At the DFT-PBEsol level, Al2AsSb in R3m shows a calculated min. direct gap of 0.312 eV. At the DFT-PBEsol level, Hf2SiN4 in Cc shows a ⟨d⟩ from the Hf site to its 4 NNs of 2.119 Å. At the rSCAN level, Li2TaNbO6 in R-3 ([0001] axis strained uniaxially by -2.4%) shows a calculated energy band gap of 3.32 eV. At the vdW-DF level, KScO2 in I41/amd (remark: doubtful) shows a hole eff. mass (directional harmonic avg.) of 2.092 m0. According to DFT-PBE, TlMnLaMoO6 in F-43m has an atomic volume of 12.8 Å3/atom. According to DFT-PBEsol, Pb2SnTiO6 in Amm2 (under biaxial strain of -1% in the (001) plane) has a lattice parameter a of 3.955 Å, a length of lattice vector b of 7.886 Å, a cell length c of 8.389 Å, a density of 8.592 g/cc, a mean nearest-neighbour (NN) spacing of 2.036 Å and a shortest Ti–neighbor distance in the first coordination shell of 1.782 Å. According to AM05, SiPbN2F2 in Cmmm (remark: doubtful) has a near-Fermi-level density of states (DOS, window half-width ≈ 0.2 eV) of 0.414 states/eV per atom. According to DFT-PBE, Zn3InGaO6 in R3m (uniaxial [0001] strain of +3%, laterally clamped) has a mean nearest-neighbour (NN) spacing of 2.032 Å, a shortest O–neighbor distance in the first coordination shell of 1.928 Å and a maximum first-shell bond length around oxygen of 2.235 Å. At the r2SCAN+rVV10 level, TaVO4 in P-421m (spins ferromagnetic) shows a magnetic moment per atom of 0.33 μB per atom. Experiment gives NiSi (Pnma) a Young's modulus of 132 GPa (average for polycrystalline thin film). According to MACE-MPA-0 (machine-learned potential), B20 nickel monosilicide has a VRH shear modulus G of 65.33 GPa, a Young's modulus (Voigt–Reuss–Hill average) of 175.7 GPa, an elastic stiffness coefficient c11 of 271.3 GPa, an elastic stiffness coefficient c12 of 146.8 GPa, an elastic stiffness coefficient c44 of 67.46 GPa and a Poisson's ratio νH in the Hill approximation of 0.344. As measured, ScN (Fm-3m) has a volume of 11.39 Å³/atom (diffraction). At the DFT (LDA) level, rock-salt scandium nitride in Fm-3m shows an atomic volume of 10.9 Å3/atom. At the PET-OMat-S (machine-learned potential) level, Y2ScAsN4 in Pmm2 shows an atomic volume of 15.6 Å3/atom.